Simulation summary

L12 MnPd<sub>3</sub>; r2SCAN+rVV10; magnetic moment: 1.2 μB per atom
orthorhombic Mn<sub>7</sub>FeNi<sub>8</sub> (Fmmm), +1% uniaxial deformation along [100], cell otherwise fixed; PBE; magnetic moment: 2.2 μB per atom
rhombohedral MnVO<sub>3</sub> (R-3), keeping the MnNiO<sub>3</sub> lattice; PBE; magnetic moment: 0.8 μB per atom
tetragonal VMoN<sub>2</sub> (P4/mmm), external pressure of 6 GPa; PBE (remark: doubtful); magnetic moment: 0.1 μB per atom
spinel MnTi<sub>2</sub>O<sub>4</sub>, +1% uniaxial deformation along [001]; PBEsol; magnetic moment: 0.5 μB per atom
tetragonal TaVN<sub>2</sub> (P4/mmm); LDA; magnetic moment: 0.1 μB per atom
tetragonal Fe (I4/mmm); vdW-DF-C09; magnetic moment: 0.0 μB per atom; vs experiment: Fe (bct, I4/mmm): saturation moment per atom = 2.2 μB (40 K, 0.8 nm film on MgO(001), Au capped, polarised neutron reflection)
rhombohedral Be<sub>3</sub>MnAu<sub>3</sub>Hg (R3), (0001)-plane biaxial strain: +1.5%; PBEsol; magnetic moment: 0.0 μB per atom
CoO<sub>2</sub>, sheet, uniaxially strained in-plane by +3.2%, normal to a shortest lattice vector, remaining dimensions unchanged; PBEsol; magnetic moment: 0.3 μB per atom
NiY2O4 (I4/mmm); PBEsol; magnetic moment: 0.1 μB per atom
Gd3Al2Sb3P6 (I-43m); PBE+U; magnetic moment: 1.6 μB per atom
orthorhombic CrFePtNi (Pmm2), (100)-plane biaxial strain: +1.5%; PBEsol; magnetic moment: 0.0 μB per atom
trigonal Hf<sub>3</sub>VS<sub>8</sub> (P-3m1), (0001)-plane biaxial strain: -1%; LDA+U; magnetic moment: 0.1 μB per atom
orthorhombic Ba<sub>3</sub>MnTaO<sub>7</sub> (Aea2); PBE+U; magnetic moment: 0.3 μB per atom
CrGaS2Cl2, sheet; RPBE; magnetic moment: 0.5 μB per atom
orthorhombic YAgV<sub>2</sub>O<sub>6</sub> (Pmn2<sub>1</sub>); r2SCAN; magnetic moment: 0.0 μB per atom
orthorhombic CrPbO<sub>4</sub> (Cmmm), (001)-plane biaxial strain: +1%; LAK; magnetic moment: 0.3 μB per atom
MnBiSbSe<sub>4</sub>, sheet; PBE; magnetic moment: 0.7 μB per atom
hexagonal Co<sub>4</sub>NiGe (P-6m2), external pressure of 2.5 GPa; r2SCAN; magnetic moment: 1.2 μB per atom
tetragonal TiNbO<sub>4</sub> (P-4m2), keeping the AlNbO<sub>4</sub> lattice; PBEsol; magnetic moment: 0.2 μB per atom
orthorhombic Pb<sub>2</sub>FeTaO<sub>6</sub> (Pmm2); PBE (remark: not the ground state); magnetic moment: 0.5 μB per atom
Mn3O4 (I41/amd), -0.75% uniaxial strain along [001]; PBE (remark: not the ground state); magnetic moment: 1.9 μB per atom; vs experiment: unstrained Mn3O4 (spinel, I41/amd): saturation moment per atom = 0.2643 μB (single crystal, magnetometry)
tetragonal BaCo<sub>2</sub>As<sub>2</sub> (I4/mmm), (001)-plane biaxial strain: +4.5%; PBE; magnetic moment: 0.2 μB per atom
Tl4VSnF12 (P-3m1); LDA; magnetic moment: 0.1 μB per atom
double perovskite Ba<sub>2</sub>MnMoO<sub>6</sub> (Fm-3m); LDA; magnetic moment: 0.4 μB per atom
orthorhombic Sb<sub>2</sub>AlFeO<sub>6</sub> (Pmm2); PBE (remark: not the ground state); magnetic moment: 0.5 μB per atom
Co2PdPtCu4 (P4mm), at 15 GPa; LAK; magnetic moment: 0.5 μB per atom
tetragonal SnNiPF (P4/mmm), external pressure of 4 GPa; HSE06; magnetic moment: 0.3 μB per atom
orthorhombic MnCoNi<sub>2</sub> (Pmm2), (001)-plane biaxial strain: -4.5%; AM05; magnetic moment: 1.0 μB per atom
GdCoNi4 (Cmmm, no. 65), uniaxial [100] strain of +0.5%; WC; magnetic moment: 1.6 μB per atom
Cs2HfTiBr6 (P-3m1); BLYP; magnetic moment: 0.2 μB per atom
cubic W<sub>2</sub>MnSi (Fm-3m); PBE (remark: not the ground state; doubtful); magnetic moment: 0.4 μB per atom